compound; symmetry; case; functional; remark; result; measured
RbLuTe2; P63/mmc; -; DFT (PBEsol); -; formation enthalpy -1.31 eV/atom; -
Zr₆CuSn; Pm3̄; -; AM05; -; cell volume per atom 20.5 A^3/atom; -
RuCuAl₃; I4mm; -; r2SCAN meta-GGA; -; formation enthalpy -0.48 eV/atom; -
C₆H₇NO₃; P2₁/m; -; DFT-LDA; -; calculated minimum vertical band gap 3.360 eV; -
GeCO4; I-4; -; DFT (PBEsol); -; formation enthalpy -1.36 eV/atom; -
51R-SiC; -; -; GFN1-xTB (tight binding); -; effective mass of electrons 0.60 m_0; SiC (α, wurtzite, P63mc): electron mass = 0.6 m_e
YIn2As3; I4/mmm; -; DFT (PBEsol); -; electronic DOS in a window of about ±0.2 eV centered on the Fermi energy 0.385 states/eV per atom; -
GaAl₄P₂As₃; R3m; -; DFT (PBEsol); -; "aggregate shear-wave velocity V_S 3.479 km/s; Debye temperature from elastic constants 412.1 K"; -
HfMnIr₂Co₂Al₂; P4̄m2; -; MACE-MPA-0 (machine-learned potential); -; formation enthalpy -0.62 eV/atom; -
NiGe; P213; -1% uniaxial strain along [111]; DFT (PBEsol); -; cell volume per atom 12.6 A^3/atom; unstrained NiGe (Pnma): volume = 13.40 Å³/atom (diffraction)
Mg₄SnTe₅; Imm2; -; PET-OMat-S (machine-learned potential); -; K_0 31 GPa; -
In₆WO₁₂; R3̄; -; HSE06 hybrid DFT; -; calculated electronic band gap 3.69 eV; -
V₂Sn₂S₃Se₅; P3m1; spins ferromagnetic; rev-vdW-DF2; -; magnetic moment 0.18 μB/atom; -
Ag₃InP₂O₈; C2/m; +3% biaxial strain in the (001) plane; mBJ; -; calculated electronic band gap 2.74 eV; -
Pb3Ge6C; R3m; -; DFT (PBEsol); -; electronic DOS in a window of about ±0.2 eV centered on the Fermi energy 0.413 states/eV per atom; -
NiMoCl6; R-3; -; DFT (PBEsol); -; minimum optical phonon frequency ω_min at the Γ point (imaginary modes negative) 109.6 cm^-1; -
CuCoPtPd; Pmmm; -; EAM (force field); without LO-TO splitting; highest Γ-point phonon frequency 253 cm^-1; -
Ge₂Te₂Se; Cmc2₁; -; SevenNet-l3i5 (machine-learned potential); doubtful: it relaxed to a cell whose proportions differ from the given one's by over 8%; minimum optical phonon frequency ω_min at the Γ point (imaginary modes negative) 26.10 cm^-1; -
CoPd₅; C2/m; -; EAM (force field); -; minimum optical phonon frequency ω_min at the Γ point (imaginary modes negative) 89.61 cm^-1; -
CuIn₄; I4₁/a; -; PET-OMat-S (machine-learned potential); -; "elastic stiffness coefficient c44 7.24 GPa; ν_H 0.382; longitudinal sound velocity v_l (polycrystalline) 2.395 km/s; aggregate shear-wave velocity V_S 1.045 km/s; Debye temperature from elastic constants 122.0 K"; -
Ta₃Ti₃In₂; I4mm; -; HSE06 hybrid DFT; -; electronic DOS in a window of about ±0.2 eV centered on the Fermi energy 0.495 states/eV per atom; -
Ta₃Mo₂CN₄; P3m1; -; r2SCAN+SOC; -; cell volume per atom 10.6 A^3/atom; -
SrGe₂I₆; C2/m; +2% biaxial strain in the (001) plane; rev-vdW-DF2; -; "elastic strain energy 2.186 meV per atom; mean in-plane stress (negative in compression) 0.460 GPa"; -
Zr₃O; P6₃22; at 15 GPa; r2SCAN meta-GGA; -; relative change in volume ΔV/V_0 -8.609 %; -